{"compound": "tetragonal MoTaNbC3", "space_group": "P4mm", "method": "PET-OMat-S (machine-learned potential)", "mean atomic volume [Å³/atom]": 11.0}
{"compound": "tetragonal EuCuCoP2", "space_group": "I-4m2", "method": "DFT-PBEsol", "volumetric mass density [g/cc]": 7.756, "mean distance to the closest neighbouring atom [Å]": 2.422, "a [Å]": 3.867, "unit-cell parameter c [Å]": 9.633, "Cu-site bond length averaged over the 4 nearest neighbours [Å]": 2.282}
{"compound": "PdPtNi8", "space_group": "P4/m", "method": "DFT (r2SCAN)", "mean atomic volume [Å³/atom]": 11.6}
{"compound": "LaScO3", "space_group": "P63/mmc", "method": "DFT (r2SCAN)", "heat of formation [eV atom⁻¹]": -3.74}
{"compound": "tetragonal Cs2Sr2PAs", "space_group": "P4mm", "method": "DFT-PBEsol", "elastic Debye temperature θ_D [K]": 146.1}
{"compound": "TaNb2Mn", "space_group": "Immm", "method": "DFT-PBEsol", "mean atomic volume [Å³/atom]": 15.7}
{"compound": "Zr2AuZn", "space_group": "P4/mmm", "method": "PET-OMat-S (machine-learned potential)", "G_VRH [GPa]": 34.92, "modulus of elasticity (Hill average) [GPa]": 94.92, "single-crystal elastic constant C11 [GPa]": 129.3, "single-crystal elastic constant C12 [GPa]": 97.44, "single-crystal elastic constant C13 [GPa]": 103.2, "single-crystal elastic constant C33 [GPa]": 150.0}
{"compound": "tetragonal SrPd2SiP", "space_group": "I4mm", "method": "HSE12", "frequency of the lowest Γ-point optical mode (negative values denote imaginary frequencies) [cm-1]": 94.40}
{"compound": "tetragonal Ta3CrMo2", "space_group": "P4/mmm", "method": "DFT (r2SCAN)", "theoretical energy gap [eV]": 0.00}
{"compound": "CsRbBi2S4", "space_group": "C2", "system": "+1.2% shear strain between [100] and [010]", "method": "DFT (r2SCAN)", "theoretical smallest direct gap [eV]": 2.261}
{"compound": "orthorhombic W2N", "space_group": "Pnnm", "method": "optB88-vdW", "D(E) averaged from about 0.2 eV below to about 0.2 eV above E_F [states/eV per atom]": 0.565}
{"compound": "Mg3ZnSe4", "space_group": "R-3m", "method": "DFT (r2SCAN)", "mean atomic volume [Å³/atom]": 20.1}
{"compound": "TaRh", "space_group": "Pmma", "method": "WC", "heat of formation [eV atom⁻¹]": -0.45}
{"compound": "D022 TaAl3", "method": "PET-OMat-S (machine-learned potential)", "frequency of the lowest Γ-point optical mode (negative values denote imaginary frequencies) [cm-1]": 165.9}
{"compound": "rhombohedral Ca2AlBiO6", "space_group": "R3", "method": "DFT (r2SCAN)", "electron band mass [m_e]": 0.60}
{"compound": "Ta3Cr", "space_group": "Pm-3n", "method": "PBEsol+SOC", "total magnetic moment per atom [μB per atom]": 0.34}
{"compound": "tetragonal Hf8CuRuRh2", "space_group": "I4/mmm", "method": "DFT-PBEsol", "frequency of the lowest Γ-point optical mode (negative values denote imaginary frequencies) [cm-1]": 56.66}
{"compound": "trigonal MgCd3Se3Te", "space_group": "P3m1", "method": "DFT (r2SCAN)", "frequency of the lowest Γ-point optical mode (negative values denote imaginary frequencies) [cm-1]": 25.91}
{"compound": "tetragonal GeSi4C4Sn", "space_group": "I-4", "system": "+0.75% uniaxial deformation along [001]", "method": "DFT (r2SCAN)", "total energy per atom referenced to zero strain [meV/atom]": 0.554, "applied uniaxial stress (σ > 0 for tension) [GPa]": 1.815}
{"compound": "trigonal In7SnPb", "space_group": "P312", "method": "DFT-PBEsol", "mean atomic volume [Å³/atom]": 26.3}
{"compound": "rhombohedral CdSn2As2", "space_group": "R-3m", "method": "optB86b-vdW", "heat of formation [eV atom⁻¹]": -0.08}
{"compound": "TiRh2", "space_group": "Cmmm", "method": "BEEF-vdW", "D(E) averaged from about 0.2 eV below to about 0.2 eV above E_F [states/eV per atom]": 0.731}
{"compound": "orthorhombic SrO2", "space_group": "Cmcm", "system": "+0.75% uniaxial deformation along [001]", "measured": "unstrained SrO2 (I4/mmm): volume 13.76 Å³/atom (diffraction)", "method": "TM", "remark": "doubtful: it relaxed to a cell whose proportions differ from the given one's by over 8%", "mean atomic volume [Å³/atom]": 17.2}
{"compound": "triclinic RuP4", "method": "DFT (LDA)", "remark": "doubtful: it includes the strain energy of another functional's geometry", "heat of formation [eV atom⁻¹]": -0.52}